Simulation summary

We ran HSE on BaO₆Ra₂W [No. 12] and found that its calculated minimum direct energy gap is 4.25 eV.
When CoH₇Li₂ [No. 44] is calculated with HSE, the calculated minimum direct energy gap is 4.95 eV.
When La2CoCrO6 [Fm-3m] is calculated with r²SCAN, the calculated minimum direct energy gap is 1.04 eV.
When NaAgO [P42/ncm] is calculated with HSE, the calculated minimum direct energy gap is 2.03 eV.
When P2Si (Pbam) is measured, the optical gap is 1.89 eV (300 K, optical absorption). We ran r²SCAN on orthorhombic P₂Si [No. 55] and found that its calculated minimum direct energy gap is 1.55 eV.
We ran HSE on HMn₂NaO₂ [No. 36] and found that its calculated minimum direct energy gap is 3.71 eV.
When KFeAsO4 [R-3] is calculated with r2SCAN+U, the calculated minimum direct energy gap is 2.16 eV.
When MgO₆PtSm₂ [No. 14] is calculated with GGA-PBE (remark: 4f levels left out), the calculated minimum direct energy gap is 2.08 eV.
When Sr4HgO5 [C2] is calculated with HSE, the calculated minimum direct energy gap is 3.31 eV.
In the lab, Cl2Pd (phase not stated) shows a density of 4.08 g/cm³ (291 K). We ran HSE06+D3 on Cl₂Pd [No. 12] and found that its calculated minimum direct energy gap is 2.91 eV, its D_calc is 4.23 g/cc and its formation energy with respect to competing phases is 25 meV per atom.
When F₆K₂MnNa [No. 87] is calculated with r2SCAN+U, the calculated minimum direct energy gap is 1.44 eV.
We ran r2SCANh on BeSe₂Zn [No. 21] and found that its calculated minimum direct energy gap is 3.74 eV, its D_calc is 4.89 g/cc and its formation energy with respect to competing phases is 16 meV per atom.
When MgVO3 [Cmcm] is calculated with HSE, the calculated minimum direct energy gap is 4.25 eV.
We ran HSE on CdCs₂F₄ [No. 139] and found that its calculated minimum direct energy gap is 7.02 eV.
Experimentally, MgO6Sr2W (I4/m) has an optical gap of 3.6 eV (onset of absorption, approximate). When MgO₆Sr₂W [No. 87] is calculated with HSE, the calculated minimum direct energy gap is 4.50 eV.
When CsLiSO3·2H2O [Cm] is calculated with HSE, the calculated minimum direct energy gap is 6.38 eV.
Experiment gives S2Si (Ibam) a density of 2020 kg/m³ (298 K). We ran r2SCANh on tetragonal S₂Si [No. 122] and found that its calculated minimum direct energy gap is 4.32 eV and its D_calc is 2.29 g/cc.
When AgKMnO₃ [No. 11] is calculated with r2SCAN+U, the calculated minimum direct energy gap is 2.17 eV.
We ran r²SCAN on N₂SnZr [No. 160] and found that its calculated minimum direct energy gap is 2.13 eV.
We ran HSE on Ba₃O₁₁Sr₃Ta₂ [No. 1] and found that its calculated minimum direct energy gap is 4.66 eV, its D_calc is 6.26 g/cc and its formation energy with respect to competing phases is 41 meV per atom.
As measured, BeCl2 (Ibam) has a density of 1.9 g/cm³ (orthorhombic, 298 K). When α-BeCl2 [Ibam] is calculated with r2SCAN0, the calculated minimum direct energy gap is 9.32 eV, the D_calc is 1.86 g/cc and the formation energy with respect to competing phases is 9 meV per atom.
We ran HSE on K6PBr3 [R-3] and found that its calculated minimum direct energy gap is 0.86 eV.
When C₂Cl₄Li₃Sc₃ [No. 164] is calculated with HSE, the calculated minimum direct energy gap is 1.54 eV.
When BeK₂S₂ [No. 72] is calculated with HSE, the calculated minimum direct energy gap is 4.47 eV, the D_calc is 2.12 g/cc and the formation energy with respect to competing phases is -41 meV per atom.